Crystal & Symmetry & System & Theory & Remark & Result & experiment \\
\hline
MnP-type FeP & Pnma & +3.38% shear strain between [010] and [001] & r²SCAN & - & magnetization M 0.0 μB/atom & - \\
KCuH$_2$O$_2$ & C2 & - & PBEsol & - & electron effective mass m* 0.88 m0 & - \\
Rb2S & Pnma & - & RPBE & - & E − E(Fm$\bar{3}$m) 35.38 meV per atom & - \\
Li$_2$ThN$_2$ & P$\bar{3}$ & - & r²SCAN & without LO-TO splitting & highest Γ-point phonon frequency 574 cm-1 & - \\
orthorhombic CsPbBr3 & Pnma & - & HSE06@PBE & - & calculated min. direct gap 3.749 eV & - \\
TiWAl4 & F222 & - & PBE & - & mass per unit volume 5.881 g cm⁻³; ⟨d$_{NN}$⟩ 2.687 angstrom; cell length a 5.020 angstrom; b-axis lattice constant 8.389 angstrom; c-axis lattice parameter 9.107 angstrom; mean bond length between the W site and its 10 nearest neighbours 2.782 angstrom & - \\
AlBNP & P$\bar{6}$m2 & - & PBE+D3(BJ) & - & mass per unit volume 2.447 g cm⁻³; ⟨d$_{NN}$⟩ 1.826 angstrom; cell length a 3.163 angstrom; c-axis lattice parameter 6.483 angstrom; mean bond length between the P site and its 3 nearest neighbours 1.826 angstrom & - \\
SnSiO$_4$ & Cmmm & on the lattice of SnGeO4 & GW (G₀W₀@PBEsol) & - & calculated min. direct gap 2.279 eV & - \\
forsterite (magnesium orthosilicate) & - & -1.5% uniaxial strain along [100] & PBEsol & - & harmonic average of the effective mass of holes over crystal directions 2.056 m0; E(ε) − E(0) 1.361 meV per atom; stress along the uniaxial loading direction (positive for tension) -2.561 GPa & - \\
CoNi$_2$Cu & R3m & - & r²SCAN+rVV10 & doubtful: it includes the strain energy of another functional's geometry & ΔH$_f$ 0.1 eV/atom & - \\
HfTi$_7$Si$_7$Ge & Pm & at 1.5 GPa & PBEsol & - & volume 15 Å^3/atom & - \\
Y$_2$GeSiO$_7$ & Cm & -1.5% biaxial strain in the (010) plane & PBEsol & - & calculated min. direct gap 4.367 eV & - \\
SnSi3 & P3m1 & +1.2% uniaxial strain along [1-100] & PBEsol & - & E(ε) − E(0) 1.052 meV per atom; stress along the uniaxial loading direction (positive for tension) 1.353 GPa & - \\
In3AlB2N6 & Amm2 & on the lattice of Ga3AlB2N6 & rev-vdW-DF2 & - & ⟨d$_{NN}$⟩ 1.615 angstrom; mean bond length between the In site and its 3 nearest neighbours 1.897 angstrom & - \\
RuPd$_2$NiGe$_2$ & P$\bar{4}$m2 & +0.5% biaxial strain in the (001) plane & PBEsol & - & calculated energy gap 0.0 eV & - \\
Si$_5$Ge$_3$ & P$\bar{4}$3m & at 0.5 GPa & Tersoff (force field) & - & wavenumber of the lowest-lying optical phonon at the Brillouin zone centre (negative if imaginary) 178.6 cm-1 & - \\
Si$_2$CGe & P3m1 & +2% biaxial strain in the (10-10) plane, other dimensions held & GFN1-xTB (tight binding) & - & density of states within about 0.2 eV of the Fermi energy 0.057 states/eV per atom; E(ε) − E(0) 11.19 meV per atom; average in-plane stress (tensile positive) 5.107 GPa & - \\
CdS & - & sheet & HSE06@PBE & - & ionization energy 5.8 eV & - \\
CdHgBr$_4$ & - & freestanding sheet, +0.8% uniaxial strain in its plane, at right angles to a shortest lattice vector & CHGNet 0.3.0 (machine-learned potential) & doubtful: it relaxed to a cell whose proportions differ from the given one's by over 8% & E(ε) − E(0) 0.058 meV per atom; uniaxial stress (tension positive) 0.043 N/m & - \\
germanium tetrabromide & P$\bar{4}$3m & +3% biaxial strain in the (001) plane & LDA & doubtful & harmonic average of the effective mass of holes over crystal directions 2.144 m0 & - \\
Li$_2$RhAl & F$\bar{4}$3m & - & PBEsol & - & volume 13 Å^3/atom & volume = 13.57 Å³/atom (diffraction) \\
Fe$_3$GaBi & R$\bar{3}$m & +0.8% biaxial strain in the (0001) plane & PBE & - & lattice strain Δd/d$_0$ of the (0001) planes -0.457 % & - \\
MgZnO2 & Pmn21 & - & PBE & - & volume 12 Å^3/atom & - \\
copper gallium sulfide & P3m1 & -3% biaxial strain in the (0001) plane & PET-OMat-S (machine-learned potential) & - & volume 19 Å^3/atom & unstrained CuGaS2 (I-42d): volume = 18.72 Å³/atom (diffraction) \\